First-principles data

According to r2SCAN+rVV10, L21 Co2GeMn has a Co spin moment of 1.04 Bohr magnetons and a Mn spin moment of 3.15 Bohr magnetons. Experiment gives it an ordered moment of 0.93 μB (for Co, XMCD) and an ordered moment of 3.61 μB (for Mn, spin moment, neutron scattering).

At the PBE level, Br3In (C2/m, monoclinic) shows a V/N of 37.8 Å3/atom. Experiment gives it a volume of 30.33 Å³/atom (diffraction).

According to r2SCAN, zinc-blende CdS (F-43m) has an a-axis lattice constant of 5.875 Å. Experimentally, it has a = 5.825 Å (cubic, 300 K).

At the BLYP level, H3O4P (P21/c, monoclinic) (remark: it relaxed far from the starting structure) shows a V/N of 18.7 Å3/atom. When H3O4P (P21/c) is measured, the volume is 9.01 Å³/atom (295 K, diffraction).

At the r2SCAN+rVV10 level, Hg3AsS4Cl (P63mc) shows a V/N of 24.1 Å3/atom.

According to PBE0, zinc blende SZn has a high-frequency dielectric constant ε∞ of 5.11. In the lab, SZn (F-43m) shows an electronic permittivity of 5 (zincblende).

According to rVV10, γ-AlTi has a K0 of 117 GPa. As measured, AlTi (γ, P4/mmm) has a bulk modulus of 111 GPa.

According to rev-vdW-DF2, rock-salt BaS (Fm-3m) has a V/N of 32.4 Å3/atom. In the lab, BaS (Fm-3m) shows a volume of 32.58 Å³/atom (diffraction).

At the revPBE+D3 level, Bi2Mo3O12 (P21/c, monoclinic) (remark: D3 may have made this false; it relaxed far from the starting structure; of the electrons alone, at long wavelengths) shows a refr. index of 2.30 and a n_max − n_min of 0.129.

According to rev-vdW-DF2, CeTe3 (Cmcm, orthorhombic) has a longitudinal velocity of sound of 3.19 km s⁻¹, a transverse speed of sound of 1.78 km s⁻¹ and a TD of 181 K.

According to DD-r2SCANH with spin-orbit coupling, K3Ta2AsS11 (Cc) (on the r2SCAN structure) has a calculated band gap Eg of 3.36 eV. When K3Ta2AsS11 (Cc) is measured, the optical gap is 2.21 eV (powder, electronic absorption spectroscopy).

According to PBEsol, clausthalite (PbSe) has a modulus of elasticity in shear (isotropic) of 30.0 GPa, an E (polycrystalline average) of 75.8 GPa, an isotropic Poisson's ratio of 0.265, an elastic stiffness coefficient c11 of 139 GPa, an elastic stiffness coefficient c12 of 11.4 GPa and an elastic stiffness coefficient c13 of 11.4 GPa. Experimentally, PbSe (Fm-3m) has a shear modulus of 25.9 GPa (clausthalite), a Young's modulus of 65.2 GPa (300 K, ultrasonic pulse-echo), a Poisson's ratio of 0.29 (300 K, ultrasonic pulse-echo), a C11 of 117.8 GPa (cubic, single crystal, 298 K) and a C12 of 19.3 GPa (300 K).